Within DFT-HSE06, layered perovskite Br9Cs3Sb2 is found to have a computed E_gap of 2.59 eV. In the lab, it shows an optical gap of 2.5 eV (layered vacancy-ordered perovskite, powder, UV-vis reflectance).

Pb5S4Se2Sn (C2/m) was studied in rSCAN, where its computed E_gap equals 0.50 eV.

Within DFT-PBE, Sn3Ge3Si4 (Imm2) (+1.5% biaxial strain in the (001) plane) is found to have a computed E_gap of 0.00 eV.

ordered Sn0.5Si0.5O2 (P2) was studied in PBE+D3(BJ), where its computed E_gap equals 2.60 eV.

ordered PbS0.375Se0.625 (Pm) ((001) biaxial strain, ε = +0.8%) was studied in DFT-HSE06, where its computed E_gap equals 0.89 eV.

Within DFT (LDA), ordered CdSe0.5Te0.5 (P3m1) (pressure: 8 GPa) is found to have a computed E_gap of 0.23 eV.

Within LDA (VWN), ordered Mg0.75Zn0.25Se (P3m1) is found to have a computed E_gap of 1.85 eV.

ordered Hf0.5Zr0.5O2 (Cmmm) (under uniaxial strain of +3% in the [001] direction) was studied in GW (G0W0@PBEsol), where its computed E_gap equals 5.20 eV.

AlGaIn2O6 (Cm) (under uniaxial strain of -2% in the [010] direction) was studied in HSE06@PBE, where its computed E_gap equals 3.01 eV.

Within DFT-r2SCAN, Mo3N4V (P-3m1) (+2% biaxial strain parallel to (0001), zero out-of-plane strain) is found to have a computed E_gap of 0.00 eV.

Within SCAN, AlP (R-3m) is found to have a computed E_gap of 0.95 eV. Experiment gives AlP (F-43m) a band gap of 2.52 eV.

Within DFT-PBE, TiCrN2 (P-3m1) is found to have a computed E_gap of 0.00 eV.

NZr (P6_3/mmc) (starting from the P-3m1 structure) was studied in LAK, where its computed E_gap equals 0.00 eV. When NZr (Fm-3m) is measured, the band gap is 0 eV (a metal, no gap).

h-BN (P63/mmc) (+1.6% uniaxial strain along [11-20]) was studied in rev-vdW-DF2, where its computed E_gap equals 3.43 eV. In experiments on unstrained BN (hexagonal, P63/mmc), the band gap is 6.4 eV (approximate).

Within DFT-r2SCAN, As2PbS4 (Pnma) (under uniaxial strain of -2.25% in the [001] direction) is found to have a computed E_gap of 0.89 eV.

Within PBEsol0, lead-tin yellow type I (O4Pb2Sn) (P4_2/mbc) is found to have a computed E_gap of 3.80 eV.